Simulation summary

* Cu4NBr (P-43m): DFT-PBE calculated E$_{g}$ 0.86 eV
* BCT-zinc monoxide: HSE06@PBE calculated E$_{g}$ 2.48 eV [lab value: ZnO (phase not stated): band gap = 3.2 eV (near room temperature)]
* Sr$_{2}$AlTaO$_{6}$ (strontium aluminum tantalate) (R-3): DFT-PBEsol calculated E$_{g}$ 3.59 eV
* Ru$_{2}$CoNiSi$_{8}$ (R3m), external pressure of 12 GPa: DFT-r2SCAN calculated E$_{g}$ 0.00 eV
* Ti$_{3}$V$_{2}$N$_{5}$ (Immm), under uniaxial strain of -1.5% in the [100] direction: DFT-r2SCAN calculated E$_{g}$ 0.00 eV
* Sb4S3Se3 (Pmc21): r2SCAN+D3(BJ) calculated E$_{g}$ 1.04 eV [lab value: Sb4S3Se3 (alloy, Pnma): band gap = 1.33 eV (nanostructure, optical absorption)]
* Al$_{5}$P$_{4}$As (I-4): HSE06@PBE calculated E$_{g}$ 2.24 eV
* HfO$_{2}$ (hafnium(IV) oxide) (Pca2$_{1}$), under uniaxial strain of +2% in the [100] direction: GW (G0W0@PBE) calculated E$_{g}$ 6.04 eV [lab value: unstrained HfO2 (P21/c): band gap = 5.9 eV]
* BC$_{2}$P (P222$_{1}$): HSE06@PBE calculated E$_{g}$ 1.63 eV
* TiGe (P6$_{3}$/mmc), starting prototype: wurtzite: WC calculated E$_{g}$ 0.00 eV
* Li7BiO6 (R3): DFT-HSE06 calculated E$_{g}$ 3.67 eV
* Sb$_{3}$As (R-3m), +1.5% (0001) biaxial strain: DFT-HSE06 calculated E$_{g}$ 0.00 eV